DFT results

Experiment gives HgO (Imm2) at ambient pressure a volume of 16.13 Å³/atom (diffraction). According to AM05, NaCl-type HgO (12 GPa) has a volume of 13 Å³ per atom.

Experiment gives C7H7NO3S (P-1) a = 6.152, b = 7.855, c = 7.994 Å (single crystal, 120 K, single-crystal X-ray diffraction, on the paper's own axes). At the r2SCAN+D3(BJ) level, C7H7NO3S in No. 2 (4 GPa) shows a lattice constant a of 5.822 Å, a lattice constant b of 7.155 Å, a lattice constant c of 7.623 Å, a density of 1.956 g/cm³, a mean distance to the nearest neighbour of 1.178 Å and a shortest distance from N to its first shell of neighbours of 1.223 Å.